Computed values

compound  symmetry  system  functional  remark  result  lab value
CdLi2Na4Cl8  I4/mmm, No. 139  -  DFT-PBE  -  density 2.431 g/cm³; mean distance to the nearest neighbour 2.721 Å; lattice constant a 7.854 Å; lattice constant c 11.11 Å; mean distance from Na to its 6 nearest neighbours 2.779 Å; mean distance from Li to its 6 nearest neighbours 2.779 Å  -
Al3GaIn2N6  P3m1, No. 156  -  DFT (LDA)  -  lattice constant a 3.002 Å; lattice constant c 14.88 Å  -
AlBN2(11-20)  P3m1, No. 156  5.7 Å slab  DFT-PBE  -  surface energy 0.50 J/m²  -
Hf2ZrSe5Te  P3m1  Sb substituting for Te, 1 in 4  r2SCAN+rVV10  doubtful: it includes the strain energy of another functional's geometry  substitution energy 1.56 eV  -
SnPtS4  P2/m  sheet, 2 layers  HSE06@PBE  -  theoretical band gap 2.07 eV  -
CdSnP2  R3m  (11-20) surface, 6.3 Å film  DFT-PBE  doubtful  density of states within about 0.2 eV of the Fermi level 0.178 states/eV per atom  -
BiSnSbTe4  R3m, No. 160  two-dimensional (2D) nanosheet, 2 ML  rVV10  doubtful  electron affinity 4.54 eV  -
Ca2AsCl  P3m1, No. 156  Se dopant on a Cl site (Se_Cl), 1-in-9 replacement  PET-OMAD-S (machine-learned potential)  -  substitution energy 1.43 eV  -
Ru2YSi2  I4/mmm, No. 139  Ge dopant on a Si site (Ge_Si), 1-in-10 replacement  SevenNet-0 (machine-learned potential)  -  substitution energy 0.57 eV  -
cadmium silicon arsenide (CdSiAs2)  -  (11-20) surface slab, about 8 Å thick, orientation given in the ordered crystal's axes, with phosphorus in place of the outermost arsenic  DFT-PBE  -  ionization potential 4.98 eV  -
TaHfN2  P-6m2, No. 187  neutral missing N atom (V_N), 36 atoms per supercell, pure elements as reference  PET-OMAD-S (machine-learned potential)  -  defect formation energy 2.75 eV  -
GaIn3TeSe3  P3m1, No. 156  neutral missing Se atom (V_Se) (site 1 of 3), cell size N_atoms = 32  PBE+D3(BJ)  -  mean outward shift of the defect site's first shell of neighbours -0.271 Å; largest shift of a host atom 0.274 Å  -
Ga3PtY  I-4m2, No. 119  neutral Pt-on-Ga antisite defect (Pt_Ga) (5-fold site), cell size N_atoms = 25  r2SCAN+D3(BJ)-ATM  -  density of states within about 0.4 eV of the Fermi level 0.403 states/eV per atom  -
Ga4Te2SeS  P3m1, No. 156  -  PBE+D3(BJ)  -  lattice constant a 3.896 Å; lattice constant c 16.14 Å; density 5.050 g/cm³; mean distance to the nearest neighbour 2.497 Å; mean distance from Ga to its 4 nearest neighbours 2.525 Å  -
Ti4ZrN5  Immm, No. 71  -  DFT-r2SCAN  -  lattice constant a 3.051 Å; lattice constant b 4.336 Å; lattice constant c 15.26 Å  -
RuTiO4(110)  I41md, No. 109  6.9 Å slab  PW91  doubtful: it includes the strain energy of another functional's geometry  surface energy 1.26 J/m²  -
PbSn2Si  P21/m, No. 11  -  r2SCAN+SOC  -  density of states within about 0.4 eV of the Fermi level 0.105 states/eV per atom  -
In2SbBi  P4mm, No. 99  -  DFT-r2SCAN  doubtful  density of states within about 0.4 eV of the Fermi level 0.244 states/eV per atom  -
CdPSe3  R-3  sheet, 1 layer  PBE0@PBE  -  electron affinity 3.61 eV  -
cubic gallium arsenide(110)  -  8.0 Å slab  DFT-HSE06  -  theoretical smallest direct gap 2.045 eV  bulk GaAs (cubic, F-43m): band gap 1.42 eV (direct)
1T-HfSe2  P-3m1  sheet, 3 layers  HSE06@PBE  -  theoretical band gap 1.15 eV  bulk HfSe2 (P-3m1): band gap 1.24 eV (300 K, transmittance and thermoreflectance)
Co2YGe2  I4/mmm, No. 139  -  DFT-PBEsol  -  density of states within about 0.4 eV of the Fermi level 0.715 states/eV per atom  -
Mg3ZnO4  P-42m  neutral Zn vacancy, under -1% of biaxial strain in the (001) plane, 32-atom cell, from the pure elements  DFT-PBE  -  defect formation energy 5.99 eV  -
NiMoSi(110)  F-43m, No. 216  7.9 Å slab  PET-OMat-S (machine-learned potential)  -  surface energy 1.60 J/m²  -